Within revPBE+D3, CsGeB3O7 (space group Pna2_1) is found to have a ΔH_f of -2.2 eV per atom.
Ba2GdInTe5 (space group Cmc2_1) (geometry from r2SCAN plus rVV10 nonlocal correlation) was studied in HISS, where its computed minimum direct band gap equals 1.64 eV.
As measured, ZrO2 (P21/c) has a band gap of 5.5 eV. monoclinic ZrO2 (space group P2_1/c) was studied in r2SCAN0, where its computed E_g equals 6.4 eV.
Experimentally, NiS2 (Pa-3) has a bulk modulus of 109 GPa (vaesite, isothermal, linear P-V fit to 4 GPa, static compression). pyrite-type NiS2 (space group Pa-3) was studied in vdW-DF2, where its incompressibility equals 69 GPa.
Sr(OH)2 (space group Pnma) was studied in PBE+D3, where its computed E_g equals 4.2 eV.
When VB2 (P6/mmm) is measured, the formation enthalpy is -203.9 kJ/mol (hexagonal). Within rVV10, AlB2-type VB2 is found to have a ΔH_f of -0.7 eV per atom.
Measurements on Rb3Sb2Br9 (P-3m1) find an optical gap of 2.48 eV (at an unstated temperature). Within HSE06+D3, Rb3Sb2Br9 (space group P-3m1) is found to have a computed E_g of 2.3 eV.
Experiment gives IrAs3 (Im-3) a volume of 18.97 Å³/atom (diffraction). IrAs3 (space group Im-3) was studied in AM05, where its V/N equals 19 Å³ per atom.
When Ni2TiGa (Fm-3m) is measured, the formation enthalpy is -170 kJ/mol (298 K, direct reaction calorimetry). Within HSEsol, L21 Ni2TiGa is found to have a ΔH_f of -0.6 eV per atom.
Experiment gives Cu6Sn5 (C2/c) a shear modulus of 35.9 GPa (ultrasonic pulse-echo), a Young's modulus of 112.3 GPa (nanoindentation) and a Poisson's ratio of 0.31 (ultrasonic pulse-echo). Cu6Sn5 (space group C2/c) was studied in revPBE+D3, where its rigidity modulus μ of the isotropic aggregate equals 45.9 GPa, its E (polycrystalline average) equals 119 GPa, its isotropic transverse contraction ratio equals 0.300, its elastic stiffness c11 equals 173 GPa, its elastic stiffness c12 equals 68.5 GPa and its elastic stiffness c13 equals 62.1 GPa.
Experiment gives RbBi2 (Fd-3m) a = 9.609 Å (C15). Laves phase RbBi2 was studied in HSE06, where its cell length a equals 9.634 Å.
AgGaTe2 (space group I-42d) was studied in HSE06+D3 (remark: without LO-TO splitting), where its ω_max(Γ) equals 218 1/cm.
Within B3LYP, Sr2AlNbO6 (space group Fm-3m) is found to have a computed E_g of 4.9 eV.
Experimentally, BiSbO4 (C2/c) has a static permittivity of 20.1 (powder, dielectric measurement at 1 MHz). kyawthuite (BiSbO4) (space group C2/c) was studied in PBE, where its ε_s equals 21.
Measurements on CaTa4O11 (P6322) find a band gap of 4.5 eV (optical transmission). Within G0W0 from r2SCAN, calciotantite (CaTa4O11) (at the r2SCAN geometry) is found to have a computed E_g of 5.5 eV.
Within PBE, Ba2V4Te3O18 (space group C2/c) (remark: it relaxed far from the starting structure) is found to have a ΔH_f of -2.1 eV per atom.
In experiments on CoSb3 (Im-3), the bulk modulus is 95 GPa (skutterudite (CoAs3 type), powder, high-pressure XRD). Within r2SCANh, skutterudite CoSb3 is found to have an incompressibility of 95 GPa.
Measurements on LiV3O8 (P21/m) find a volume of 11.48 Å³/atom (diffraction). LiV3O8 (space group P21/m) was studied in PBE, where its V/N equals 12 Å³ per atom.
In the lab, MnF2 (P42/mnm) shows a C33 of 167.6 GPa (rutile, single crystal, resonance frequency), a C44 of 30.9 GPa (295 K, average of earlier room-temperature measurements) and a C66 of 69.4 GPa (rutile, single crystal, resonance frequency). Within r2SCAN+rVV10, rutile MnF2 is found to have an elastic stiffness c33 of 173 GPa, an elastic stiffness c44 of 28.1 GPa and an elastic stiffness c66 of 74.7 GPa.
filled skutterudite CeFe4P12 (space group Im-3) was studied in PBEsol, where its ΔH_f equals -0.8 eV per atom.
In experiments on HfMo2 (Fd-3m), a = 7.555 Å (η, MgCu2 type). HfMo2 (space group Fd-3m) was studied in PBE0, where its cell length a equals 7.531 Å.
In the lab, K2Ce(PO4)2 (P21/c) shows a band gap of 2.46 eV (optical absorption). K2Ce(PO4)2 (space group I41/amd) (on the r2SCAN structure) was studied in LC-ωPBE, where its computed minimum direct band gap equals 8.42 eV.
In experiments on Li(H2SeO3)(HSeO3) (Pc), the optical gap is 4.9 eV (single crystal, 298 K, approximate value, optical absorption edge). Within G0W0 from PBE, Li(H2SeO3)(HSeO3) (space group Pc) (at the r2SCAN geometry) is found to have a computed E_g of 7.0 eV.
B1 CrN (at the r2SCAN geometry) was studied in r2SCAN0, where its computed E_g equals 2.6 eV.
Within rVV10, AlI3 (space group P2_1/c) is found to have a cell length a of 9.597 Å, a lattice constant b of 6.004 Å, a cell parameter along the c axis of 11.850 Å and an interaxial angle β of 107.80 °.
In the lab, CuSiO3·H2O (R-3) shows a formation enthalpy of -324.8 kcal/mol for CuSiO3(H2O) (dioptase). Within PBEsol, CuSiO3·H2O dioptase is found to have a ΔH_f of -1.6 eV per atom.
Within revPBE+D3, Ag4V2O7 (space group Pbca) is found to have a cell length a of 10.856 Å, a lattice constant b of 14.048 Å and a cell parameter along the c axis of 18.715 Å.
Within revPBE+D3, KEuGeS4 (space group P21) (remark: without LO-TO splitting) is found to have an ω_max(Γ) of 406 1/cm.
In experiments on Tl3PS4 (Pnma), the volume is 26.53 Å³/atom (diffraction). Tl3PS4 (space group Pnma) was studied in SCAN, where its V/N equals 27 Å³ per atom.
Within LC-ωPBE, α-Ge (at the r2SCAN geometry) is found to have a computed minimum direct band gap of 4.89 eV.
As measured, YbB6 (Pm-3m) has a Debye temperature of 450 K (diffraction, x-ray). YbB6 (space group Pm-3m) was studied in B3LYP, where its T_Debye equals 630 K.
As measured, LiF (Fm-3m) has a shear modulus of 48 GPa (cubic, polycrystal, 293 K), a Young's modulus of 112 GPa, a Poisson's ratio of 0.216 (rock salt, 295 K, adiabatic, Hill average from single-crystal constants, ultrasonic pulse), a C11 of 111.2 GPa (single crystal, 300 K, adiabatic) and a C12 of 42.6 GPa (single crystal, 293 K, ultrasonic). LiF (space group Fm-3m) was studied in PBE+D3, where its rigidity modulus μ of the isotropic aggregate equals 54.6 GPa, its E (polycrystalline average) equals 132 GPa, its isotropic transverse contraction ratio equals 0.206, its elastic stiffness c11 equals 132 GPa, its elastic stiffness c12 equals 46.0 GPa and its elastic stiffness c13 equals 46.0 GPa.